Compound & Space group & Case & experiment & Functional & Remark & Result \\
\hline
LaAl$_2$GaN$_4$ & Pmm2 & - & - & PET-MAD-S 1.6 (machine-learned potential) & - & enthalpy of formation -1.16 eV per atom \\
ScSnO$_2$ & C2/m & - & - & SevenNet-l3i5 (machine-learned potential) & - & cell volume per atom 15.3 Å3/atom \\
HgMg$_3$Te$_3$Se & R3m & - & - & LAK & - & hole eff. mass (directional harmonic avg.) 0.350 mₑ; ΔE$_{mix}$ vs. P$\bar{4}$3m HgMg$_3$Se$_4$ and P$\bar{4}$3m HgMg$_3$Te$_4$ 8.018 meV per atom \\
In$_2$GaAs$_3$ & Imm2 & - & - & DFT-HSE06 & - & calculated smallest valence-to-conduction band gap at the same k-point 0.562 eV \\
In$_2$Te$_3$ (indium sesquitelluride) & P2$_1$/m & - & In2Te3 (F-43m): smallest direct gap = 1.14 eV (298 K) & DFT-HSE06 & - & calculated smallest valence-to-conduction band gap at the same k-point 0.889 eV \\
Sr$_2$Cu$_3$Sn & R$\bar{3}$m & - & - & vdW-DF2 & - & calculated band gap E$_g$ 0.00 eV \\
Sc$_2$RuNi & P4/mmm & - & - & DFT-r2SCAN & - & unit-cell parameter a 3.200 Å; c lattice constant 6.232 Å; mass per unit volume 6.496 g/cm³; mean NN distance 2.744 Å; shortest Ni nearest-neighbour distance 2.755 Å; longest Ni–neighbour distance in the first coordination sphere 2.755 Å \\
CaGe$_2$O$_5$ & P$\bar{1}$ & biaxially strained by -2% in the (100) plane & - & DFT-PBEsol & without LO-TO splitting & highest-frequency Γ mode without LO–TO splitting 876 cm⁻¹ \\
NbWSiC$_3$ & P3m1 & - & - & WC & doubtful: it includes the strain energy of another functional's geometry & enthalpy of formation 0.23 eV per atom \\
Mn$_2$CoGe & F$\bar{4}$3m & sheared by +4.5% between the [110] and [001] axes & - & MACE-MPA-0 (machine-learned potential) & - & E$_{strain}$ 10.58 meV per atom; shear stress component 6.323 GPa \\
LuInO3 & P21/m & - & - & DFT-PBEsol & - & cell volume per atom 15.2 Å3/atom \\
RuSbTe & P2$_1$/c & fixed RuAsTe cell & unstrained RuSbTe (P21/c): band gap = 0.5 eV & DFT-r2SCAN & - & calculated band gap E$_g$ 1.07 eV \\
Hf$_2$ZrTiN$_4$ & P4mm & - & - & DFT-PBEsol & - & K$_0$ 276 GPa \\
In$_3$AlAs$_2$Sb$_2$ & Pmm2 & ε_[010] = +2%, uniaxial & - & GW (G₀W₀@r²SCAN) & - & calculated smallest valence-to-conduction band gap at the same k-point 0.410 eV \\
NbMoAl10 & P312 & - & - & LDA+SOC & - & cell volume per atom 15.3 Å3/atom \\
Zn3CdO2S2 & C2 & - & - & DFT-r2SCAN & - & static ε$_r$ 10.2 \\
zinc-blende Si$_{0.5}$Ge$_{0.5}$ & - & - & - & MACE-MPA-0 (machine-learned potential) & - & cell volume per atom 21.7 Å3/atom \\
RbCdYF$_6$ & P312 & - & - & r²SCAN+D3(BJ)-ATM & doubtful & hole eff. mass (directional harmonic avg.) 8.474 mₑ \\
HfTi$_2$C$_2$N & P3m1 & - & - & MACE-MPA-0 (machine-learned potential) & - & lowest ω$_{opt}$(Γ) (< 0 if imaginary) 131.5 cm⁻¹ \\
Sn3GeS2Se6 & P3m1 & +1.2% uniaxial strain along [1-100] & - & r²SCAN+D3(BJ)-ATM & - & E$_{strain}$ 1.156 meV per atom; uniaxial stress (tension positive) 1.234 GPa \\
SiSO & I2$_1$2$_1$2$_1$ & - & - & DFT-PBEsol & - & average electronic part of the relative permittivity 3.670; orientationally averaged refractive index in the long-wavelength limit 1.916 \\
Heusler ScPd2Sn & Fm-3m & - & volume = 17.19 Å³/atom (diffraction) & SevenNet-l3i5 (machine-learned potential) & - & cell volume per atom 17.9 Å3/atom \\
La2PtGe3 & Pmm2 & - & - & r²SCAN+SOC & - & cell volume per atom 23.3 Å3/atom \\
KCu3Se2 & P-3m1 & - & - & DFT-PBEsol & - & enthalpy of formation -0.37 eV per atom \\
TiVSi & P4/nmm & ε_[100] = -2%, uniaxial & - & N12 & - & cell volume per atom 14.1 Å3/atom \\
HfSn2S6 & R-3 & - & - & DFT (LDA) & - & hole eff. mass (directional harmonic avg.) 0.620 mₑ \\
Al$_3$GaSiO$_8$ & Cm & - & - & DFT-r2SCAN & - & average electron effective mass 0.39 mₑ \\
LuRh$_3$B$_2$ & P6/mmm & - & - & DFT-r2SCAN & without LO-TO splitting & highest-frequency Γ mode without LO–TO splitting 605 cm⁻¹ \\
LaAgIn2 & R3m & - & - & WC & - & enthalpy of formation -0.34 eV per atom \\
SnPb$_2$O$_4$ & P1 & biaxially strained by +4.5% in the (001) plane & - & PBE0 & - & calculated smallest valence-to-conduction band gap at the same k-point 3.440 eV \\
NbSi4C5 & P3m1 & - & - & DFT-PBEsol & - & cell volume per atom 11.1 Å3/atom \\
K$_2$ThSnSe$_4$ & P2/m & - & - & rev-vdW-DF2 & - & enthalpy of formation -1.33 eV per atom \\